Computed values

We ran r2SCAN meta-GGA on the (110) surface of SrRuO3 (space group Cm) (ending in Sr over O and 2 O, from the bulk band edges) and found that its CBM depth below vacuum is 3.63 eV. We ran r2SCAN+rVV10 on Cs2HgI4(10-1) surface (space group P2_1/m) (top layer Cs, then I, from the bulk band edges) and found that its CBM depth below vacuum is 3.11 eV. We ran HSE06 hybrid DFT on GdTa3O9(100) surface (space group C2/m) (top layer 2 Ta, then O, from the bulk band edges) and found that its CBM depth below vacuum is 3.24 eV. We ran r2SCAN+U on the (0001) surface of BaSrFe4O8 (space group P-31m) (ending in half a plane of Sr over 3 O, from the bulk band edges) and found that its CBM depth below vacuum is -0.05 eV. We ran HSE06 hybrid DFT on MgZn4O5(11-20) surface (space group P3m1) (top layer MgZn4O5, then MgZn4O5, from the bulk band edges) and found that its CBM depth below vacuum is 3.99 eV. As measured, Zn0.8Mg0.2O (P63mc) has an electron affinity of 3.7 eV (film, UPS and UV-vis Tauc gap). When Nb2O2F3(110) surface (space group C2/c) (top layer F, then F, Nb and O, from the bulk band edges) is calculated with r2SCAN meta-GGA, the CBM depth below vacuum is 4.42 eV. We ran r2SCAN meta-GGA on the (102) surface of Ca2B2O5 (space group P212121) (ending in O (out of CaBO2) over Ca (out of CaO), BO, O (out of CaO), CaBO (out of CaBO2) and CaO2, from the bulk band edges) and found that its CBM depth below vacuum is 0.29 eV. When o-P2O5(010) surface (top layer O, then P, from the bulk band edges) is calculated with HSE06 hybrid DFT, the CBM depth below vacuum is 5.13 eV. We ran r2SCAN meta-GGA on zinc-blende GeSi(111) surface (space group F-43m) (top layer Ge, then Si, from the bulk band edges) and found that its CBM depth below vacuum is 4.24 eV. When the (11-1) surface of ScAl3N4 (space group Cm) (ending in ScAlN2 over Al2N2, from the bulk band edges) is calculated with HSE06 hybrid DFT, the CBM depth below vacuum is -0.23 eV. We ran HSE06 hybrid DFT on InGa7O12(110) surface (space group P-1) (top layer 3 O, then InGa3O5, from the bulk band edges) and found that its CBM depth below vacuum is 3.91 eV. When stillwellite-type BaBPO5(11-20) surface (top layer 2 O, then 2 O, Ba2P2, 2 O, B, O, 2 O and 2 O, from the bulk band edges) is calculated with HSE06 hybrid DFT, the CBM depth below vacuum is 0.47 eV. We ran HSE06 hybrid DFT on the (001) surface of PrZnSbO (space group P4/nmm) (ending in half a plane of Zn over Sb, from the bulk band edges) (remark: 4f levels left out) and found that its CBM depth below vacuum is 3.98 eV. We ran HSE06 hybrid DFT on C4H6Mn2O6(010) surface (space group P2_1/c) (top layer H2O, then O, from the bulk band edges) and found that its CBM depth below vacuum is 0.91 eV. When Ba4InNbO8(100) surface (space group Cmmm) (top layer 2 O, then Ba4InNbO4, from the bulk band edges) is calculated with r2SCAN meta-GGA, the CBM depth below vacuum is 1.70 eV. When NbCl4(100) surface (space group C2/m) (top layer Cl, then Cl and 2 Cl, from the bulk band edges) is calculated with r2SCAN+rVV10, the CBM depth below vacuum is 5.37 eV. When half-Heusler HfPdSn(100) surface (top layer Pd, then HfSn, from the bulk band edges) is calculated with HSE06 hybrid DFT, the CBM depth below vacuum is 3.66 eV. We ran HSE06 hybrid DFT on Zn2Ge3O8(111) surface (space group C2/m) (top layer O, then GeO, from the bulk band edges) and found that its CBM depth below vacuum is 4.15 eV. When the (001) face of Lu2O2(O2) (space group C2/m) (top layer O, then Lu, from the bulk band edges) is calculated with HSE06 hybrid DFT, the CBM depth below vacuum is 0.80 eV. We ran HSE06 hybrid DFT on BaCuP2O7(01-1) surface (space group P-1) (top layer O, then O, Ba and CuPO2, from the bulk band edges) and found that its CBM depth below vacuum is 3.17 eV. When ATO-type AlPO4(10-10) surface (top layer O (out of 4 O), then AlPO, O, 3 O (out of 4 O) and AlPO3, from the bulk band edges) is calculated with r2SCAN meta-GGA, the CBM depth below vacuum is 3.96 eV. When Sr6Si2O(001) surface (space group P2_1/c) (top layer a half-occupied layer of O, then 2 Sr, from the bulk band edges) is calculated with r2SCAN meta-GGA, the CBM depth below vacuum is 2.23 eV. When ScCrN2(10-14) surface (space group R-3m) (top layer ScCrN2, then ScCrN2, from the bulk band edges) is calculated with HSE06 hybrid DFT, the CBM depth below vacuum is 2.03 eV. We ran r2SCAN+rVV10 on Rb4Zr6CCl18(001) surface (space group C2/m) (top layer Rb2Cl6, then 3 Zr, from the bulk band edges) and found that its CBM depth below vacuum is 3.61 eV.